At the DFT-PBE level, rhombohedral HfTiBN (space group R3m) shows a unit cell dimension a of 3.191 angstrom, a cell parameter along the c axis of 15.91 angstrom, a crystal density of 8.919 g/cm3, a ⟨d$_{NN}$⟩ of 2.240 angstrom, a minimum first-shell distance around Ti of 2.226 angstrom and a largest Ti–ligand distance in the first coordination shell of 2.246 angstrom.

According to PBE+U, orthorhombic EuAl$_{2}$GeSn (space group Pnma) has a unit cell dimension a of 10.21 angstrom, a b-axis lattice constant of 4.401 angstrom and a cell parameter along the c axis of 11.32 angstrom.

At the r2SCAN+D3(BJ) level, Mo₄SSeTe₆ (space group Pm) (uniaxial [010] strain of -1%) shows a unit cell dimension a of 6.001 angstrom, a b-axis lattice constant of 3.422 angstrom, a cell parameter along the c axis of 13.77 angstrom, a crystal density of 7.404 g/cm3, a ⟨d$_{NN}$⟩ of 2.624 angstrom and a minimum first-shell distance around Mo of 2.434 angstrom.

In experiments on WGe2 (I4/mmm), a = 3.32, c = 8.192 Å (MoSi2 type, Ge-rich limit of homogeneity range, quenched from 77 kbar synthesis, X-ray powder diffraction) and the density is 12.1 g/cm³ (MoSi2 type, X-ray density, Ge-rich limit of homogeneity range, X-ray powder diffraction). According to DFT-PBEsol, tetragonal WGe$_{2}$ (space group I4/mmm) has a unit cell dimension a of 3.306 angstrom, a cell parameter along the c axis of 8.196 angstrom, a crystal density of 12.20 g/cm3, a ⟨d$_{NN}$⟩ of 2.676 angstrom, a minimum first-shell distance around W of 2.692 angstrom and a largest W–ligand distance in the first coordination shell of 2.764 angstrom.

At the DFT-PBEsol level, orthorhombic Sc$_{4}$HfZrO$_{10}$ (space group Amm2) (-0.5% biaxial strain in the (001) plane) shows a unit cell dimension a of 10.41 angstrom, a b-axis lattice constant of 3.901 angstrom, a cell parameter along the c axis of 10.44 angstrom, a crystal density of 4.776 g/cm3, a ⟨d$_{NN}$⟩ of 2.033 angstrom and a minimum first-shell distance around Sc of 2.013 angstrom.

At the PBE+D3(BJ) level, Hf4SSe6Te (space group Pm) (+1.2% biaxial strain in the (001) plane) shows a unit cell dimension a of 6.503 angstrom, a b-axis lattice constant of 3.760 angstrom, a cell parameter along the c axis of 12.26 angstrom, a crystal density of 7.464 g/cm3, a ⟨d$_{NN}$⟩ of 2.654 angstrom and a minimum first-shell distance around S of 2.547 angstrom.

According to PBE+D3(BJ), monoclinic Se$_{2}$S (space group C2) (-3% biaxial strain in the (001) plane) has a unit cell dimension a of 6.688 angstrom, a b-axis lattice constant of 4.114 angstrom, a cell parameter along the c axis of 4.975 angstrom, a crystal density of 4.611 g/cm3, a ⟨d$_{NN}$⟩ of 2.280 angstrom and a minimum first-shell distance around Se of 2.280 angstrom.

At the DFT-PBEsol level, rhombohedral NbV$_{2}$MoO$_{6}$ (space group R3) (remark: doubtful) shows a unit cell dimension a of 4.838 angstrom, a cell parameter along the c axis of 15.24 angstrom, a crystal density of 6.237 g/cm3 and a ⟨d$_{NN}$⟩ of 2.005 angstrom.

At the PBE+U level, orthorhombic EuCoGa$_{4}$ (space group Cmcm) shows a unit cell dimension a of 4.157 angstrom, a b-axis lattice constant of 16.14 angstrom and a cell parameter along the c axis of 6.616 angstrom.

At the DFT-PBEsol level, SnGeSi12 (space group R3m) (-1.5% biaxial strain in the (0001) plane) shows a unit cell dimension a of 3.843 angstrom, a cell parameter along the c axis of 67.69 angstrom, a crystal density of 3.040 g/cm3, a ⟨d$_{NN}$⟩ of 2.359 angstrom, a minimum first-shell distance around Sn of 2.486 angstrom and a largest Sn–ligand distance in the first coordination shell of 2.578 angstrom.

At the DFT-PBE level, hexagonal TmMn$_{6}$Sn$_{4}$Ge$_{2}$ (space group P6/mmm) shows a unit cell dimension a of 5.335 angstrom and a cell parameter along the c axis of 8.693 angstrom.

According to DFT (r2SCAN), rhombohedral NiCoSi$_{4}$ (space group R$\bar{3}$m) (at 1.5 GPa) has a unit cell dimension a of 3.757 angstrom, a cell parameter along the c axis of 18.45 angstrom, a crystal density of 5.078 g/cm3, a ⟨d$_{NN}$⟩ of 2.284 angstrom and a mean distance d$_{avg}$ of the 8 nearest atoms from the Ni site of 2.320 angstrom.

In experiments on FeAsS (P21/c), a = 5.761, b = 5.684, c = 5.767 Å (single crystal, 298 K, single-crystal X-ray diffraction, on the paper's own axes). In experiments on unstrained FeAsS (arsenopyrite, P21/c), the density is 6.1 g/cm³. At the DFT-PBEsol level, arsenopyrite (FeAsS) (+2% biaxial strain in the (100) plane) shows a unit cell dimension a of 5.657 angstrom, a b-axis lattice constant of 5.717 angstrom, a cell parameter along the c axis of 5.810 angstrom, a crystal density of 6.237 g/cm3, a ⟨d$_{NN}$⟩ of 2.246 angstrom and a minimum first-shell distance around As of 2.385 angstrom.

According to DFT-PBE, tetragonal Ba$_{2}$ZrTiO$_{6}$ (space group P4/mmm) (-1.5% biaxial strain in the (110) plane) has a unit cell dimension a of 5.802 angstrom, a cell parameter along the c axis of 4.088 angstrom, a crystal density of 6.152 g/cm3, a ⟨d$_{NN}$⟩ of 2.180 angstrom, a minimum first-shell distance around Ti of 1.959 angstrom and a largest Ti–ligand distance in the first coordination shell of 2.044 angstrom.

Experimentally, FeSb (hexagonal, P63/mmc) has a density of 8.05 g/cm³ (X-ray diffraction). At the DFT-PBEsol level, FeSb (space group Cmcm) shows a unit cell dimension a of 3.966 angstrom, a b-axis lattice constant of 6.813 angstrom, a cell parameter along the c axis of 4.978 angstrom, a crystal density of 8.770 g/cm3 and a ⟨d$_{NN}$⟩ of 2.543 angstrom.

According to DFT (LDA), K2PtSeS (space group Pmmm) has a unit cell dimension a of 3.651 angstrom, a b-axis lattice constant of 7.013 angstrom, a cell parameter along the c axis of 9.337 angstrom, a crystal density of 5.338 g/cm3, a ⟨d$_{NN}$⟩ of 2.721 angstrom and a minimum first-shell distance around Pt of 2.365 angstrom.

At the DFT-PBE level, Ba2TiNbO6 (space group P4/mmm) (+1% biaxial strain in the (001) plane) shows a unit cell dimension a of 4.117 angstrom, a cell parameter along the c axis of 8.094 angstrom, a crystal density of 6.191 g/cm3, a ⟨d$_{NN}$⟩ of 2.198 angstrom, a minimum first-shell distance around Nb of 2.023 angstrom and a largest Nb–ligand distance in the first coordination shell of 2.058 angstrom.

At the DFT-PBE level, tetragonal Ni$_{3}$IrGe$_{2}$Si$_{2}$ (space group I4mm) shows a unit cell dimension a of 4.631 angstrom, a cell parameter along the c axis of 9.810 angstrom, a crystal density of 8.993 g/cm3, a ⟨d$_{NN}$⟩ of 2.430 angstrom, a minimum first-shell distance around Si of 2.443 angstrom and a largest Si–ligand distance in the first coordination shell of 2.467 angstrom.

At the DFT-PBE level, orthorhombic FePtPdNi (space group Pmmm) shows a unit cell dimension a of 3.682 angstrom, a b-axis lattice constant of 3.847 angstrom, a cell parameter along the c axis of 3.866 angstrom, a crystal density of 12.62 g/cm3, a ⟨d$_{NN}$⟩ of 2.663 angstrom and a minimum first-shell distance around Pd of 2.663 angstrom.

When HgTe (F-43m) is measured, a = 6.48 Å (zincblende) and the density is 8.17 g/cm³. According to DFT-PBE, coloradoite (HgTe) has a unit cell dimension a of 6.644 angstrom, a crystal density of 7.432 g/cm3, a ⟨d$_{NN}$⟩ of 2.877 angstrom, a minimum first-shell distance around Hg of 2.877 angstrom and a largest Hg–ligand distance in the first coordination shell of 2.877 angstrom.

At the DFT (r2SCAN) level, trigonal Hf$_{3}$Ti$_{3}$Al$_{6}$C$_{10}$ (space group P3m1) (at 10 GPa) shows a unit cell dimension a of 3.225 angstrom, a cell parameter along the c axis of 26.32 angstrom, a crystal density of 6.734 g/cm3, a ⟨d$_{NN}$⟩ of 2.061 angstrom and a mean distance d$_{avg}$ of the 6 nearest atoms from the Ti site of 2.250 angstrom.

Experiment gives Co2MnGa (Fm-3m) a = 5.77 Å (L21 full Heusler, 300 K, powder XRD). At the DFT-PBEsol level, Heusler Co$_{2}$MnGa (space group Fm$\bar{3}$m) shows a unit cell dimension a of 5.633 angstrom, a crystal density of 9.011 g/cm3 and a ⟨d$_{NN}$⟩ of 2.439 angstrom.

According to PBE+U, rhombohedral K$_{2}$MnNiF$_{6}$ (space group R3m) has a unit cell dimension a of 5.963 angstrom and a cell parameter along the c axis of 30.04 angstrom.

Experimentally, unstrained RuO4 (monoclinic, C2/c) has a density of 3.29 g/cm³ (relative density). At the r2SCAN+D3(BJ) level, monoclinic RuO$_{4}$ (space group C2/c) (+1.5% biaxial strain in the (100) plane) shows a unit cell dimension a of 9.098 angstrom, a b-axis lattice constant of 4.372 angstrom, a cell parameter along the c axis of 8.395 angstrom, a crystal density of 3.690 g/cm3, a ⟨d$_{NN}$⟩ of 1.689 angstrom and a minimum first-shell distance around Ru of 1.688 angstrom.

At the DFT-PBEsol level, trigonal YBiIn$_{2}$O$_{6}$ (space group P$\bar{3}$m1) shows a unit cell dimension a of 3.671 angstrom, a cell parameter along the c axis of 12.51 angstrom, a crystal density of 7.093 g/cm3 and a ⟨d$_{NN}$⟩ of 2.158 angstrom.

Measurements on YTaO4 (phase not stated) find a density of 7.5 g/cm³ (Nb-activated phosphor). According to DFT-PBEsol, tetragonal YTaO$_{4}$ (space group P$\bar{4}$m2) has a unit cell dimension a of 3.556 angstrom, a cell parameter along the c axis of 5.335 angstrom, a crystal density of 8.217 g/cm3, a ⟨d$_{NN}$⟩ of 2.097 angstrom, a minimum first-shell distance around Ta of 2.022 angstrom and a largest Ta–ligand distance in the first coordination shell of 2.275 angstrom.

In the lab, Cu2TlTe2 (I4/mmm) shows c = 15.21 Å (single crystal, single-crystal X-ray diffraction). According to DFT-PBE, Cu2TlTe2 (space group I4/mmm) has a unit cell dimension a of 4.028 angstrom, a cell parameter along the c axis of 15.65 angstrom, a crystal density of 7.673 g/cm3, a ⟨d$_{NN}$⟩ of 2.832 angstrom, a minimum first-shell distance around Tl of 3.603 angstrom and a largest Tl–ligand distance in the first coordination shell of 4.400 angstrom.

According to PBE+D3(BJ), hexagonal ReSSe (space group P6$_{3}$mc) (at 2 GPa) has a unit cell dimension a of 3.102 angstrom, a cell parameter along the c axis of 12.37 angstrom, a crystal density of 9.577 g/cm3, a ⟨d$_{NN}$⟩ of 2.431 angstrom, a minimum first-shell distance around Se of 2.570 angstrom and a largest Se–ligand distance in the first coordination shell of 2.570 angstrom.

According to r2SCAN+D3(BJ), α-BiI (space group C2/m) has a unit cell dimension a of 14.69 angstrom, a b-axis lattice constant of 4.378 angstrom, a cell parameter along the c axis of 20.29 angstrom, a crystal density of 6.853 g/cm3, a ⟨d$_{NN}$⟩ of 3.082 angstrom and a conventional unit-cell parameter β of 93.31 °.

According to DFT-PBEsol, monoclinic Al$_{2}$Ga$_{2}$P$_{2}$AsSb (space group Cm) (-1% biaxial strain in the (100) plane) has a unit cell dimension a of 13.39 angstrom, a b-axis lattice constant of 3.976 angstrom, a cell parameter along the c axis of 6.878 angstrom, a crystal density of 4.163 g/cm3, a ⟨d$_{NN}$⟩ of 2.400 angstrom and a minimum first-shell distance around As of 2.404 angstrom.

In experiments on unstrained SiC (3C, F-43m), a = 4.359 Å (300 K) and the density is 3.2 g/cm³ (300 K). At the DFT-PBEsol level, zinc-blende SiC (+3% biaxial strain in the (111) plane) shows a unit cell dimension a of 4.435 angstrom, a crystal density of 3.056 g/cm3, a ⟨d$_{NN}$⟩ of 1.891 angstrom, a minimum first-shell distance around C of 1.891 angstrom, a largest C–ligand distance in the first coordination shell of 1.930 angstrom and a strain perpendicular to the (111) plane of -0.611 %.

Measurements on BiFeO3 (R3c) at ambient pressure find a density of 8.38 g/cm³ (bulk). Measurements on BiFeO3 (trigonal, R3c) at ambient pressure find a = 5.588, c = 13.867 Å. According to DFT-PBE, R-phase BiFeO$_{3}$ (at 2.5 GPa) has a unit cell dimension a of 5.590 angstrom, a cell parameter along the c axis of 13.81 angstrom, a crystal density of 8.340 g/cm3, a ⟨d$_{NN}$⟩ of 2.024 angstrom, a minimum first-shell distance around O of 1.950 angstrom and a largest O–ligand distance in the first coordination shell of 2.457 angstrom.